DFT results

With r²SCAN+D3(BJ), we obtain for AuCu2Sn3 (space group Cm) a mean atomic volume of 19.7 A^3/atom.
With LDA, we obtain for 1T-tin diselenide (+1% uniaxial strain along [1-100]) a mean atomic volume of 24.8 A^3/atom. In experiments on unstrained SnSe2 (P-3m1), the volume is 25.74 Å³/atom (diffraction).